Calculations on Mg2PBr (P-6m2) with LDA yield a volume of 23.5 A^3/atom.
With rev-vdW-DF2, we obtain for Ge2Sc2Te5 (P-3m1) (P-3m1 ordering, 0% unlike pairs) a volume of 27.6 A^3/atom.
Calculations on InGa2As3 (P3m1) with PET-MAD-S 1.6+D3(BJ) (machine-learned potential) yield a volume of 24.3 A^3/atom.
With PBE, we obtain for PtAuNi2Si2 (P3m1) a volume of 14.2 A^3/atom.
With PBE, we obtain for Ta2W2CN3 (P3m1) a volume of 10.6 A^3/atom.
Calculations on Ni3Fe (Fm-3m) with PBEsol yield a volume of 10.7 A^3/atom. Measurements on Ni3Fe (Pm-3m) find a volume of 11.14 Å³/atom (diffraction).
With CHGNet 0.3.0 (machine-learned potential), we obtain for zincblende indium arsenide (ε_biax = -1.2% in the (111) plane) a volume of 29.4 A^3/atom. Measurements on unstrained InAs (F-43m) find a volume of 27.79 Å³/atom (diffraction).
Calculations on 2H-gallium arsenide with Tersoff (force field) yield a volume of 22.6 A^3/atom. Experimentally, GaAs (F-43m) has a volume of 22.59 Å³/atom (diffraction).